First-principles data

[HSE12s] Hf3Ag in P4/mmm, no. 123: calculated band gap = 0.00 eV
[HSE06] AlBN2 in Pmn21, no. 31, under an applied pressure of 4 GPa: calculated band gap = 5.72 eV
[HSE06+D3(BJ)] indium monosulfide in R3m, no. 160, -2.4% (0001) biaxial strain: calculated band gap = 2.17 eV [experiment: unstrained InS (Pnnm): band gap 1.9 eV (single crystal, 300 K, optical measurements)]
[r2SCAN+D3(BJ)] orthorhombic Sb2Se3 in Pnma, -3% biaxial strain in the (010) plane, other dimensions held: calculated band gap = 1.00 eV [experiment: unstrained Sb2Se3 (orthorhombic, Pnma): band gap 1.2 eV]
[PBEsol] BeCdSnSiP4 in I-4, no. 82: calculated band gap = 0.67 eV
[rSCAN] Ag2Se in P-3m1: calculated band gap = 0.00 eV [experiment: Ag2Se (P212121): band gap 0.15 eV]
[PBEsol] In4AlPAs4 in R3m, no. 160, under uniaxial strain of -3% in the [11-20] direction: calculated band gap = 0.00 eV
[r2SCAN+D3(BJ)-ATM+SOC] ThSi2-type YSi2 in I41/amd: calculated band gap = 0.00 eV [experiment: YSi2 (phase not stated): band gap 0 eV (metallic, no gap)]
[GW (G0W0 from r2SCAN)] Ga4PN3 in P63mc: calculated band gap = 1.92 eV
[r2SCAN+SOC] FePd2Al3 in P-3m1, no. 164 (remark: not the ground state): calculated band gap = 0.00 eV
[HSE06] Pd5Ni in P4/mmm: calculated band gap = 0.00 eV
[B3PW91] ScAg3As2O8 in C2/m: calculated band gap = 2.90 eV
[HSE06] yttrium nitride in P63/mmc, no. 194, [1-100], [11-20] shear strain component = +3%: calculated band gap = 1.68 eV [experiment: unstrained YN (Fm-3m): band gap 1.5 eV]
[LDA] Hf3CN2 in P-3m1, no. 164: calculated band gap = 0.00 eV
[HSEsol] LaAuS2 in P21/m, no. 11: calculated band gap = 2.20 eV
[TASK] LaBiCu2O2Te2 in P4mm, on the lattice of LaYCu2O2Te2: calculated band gap = 0.86 eV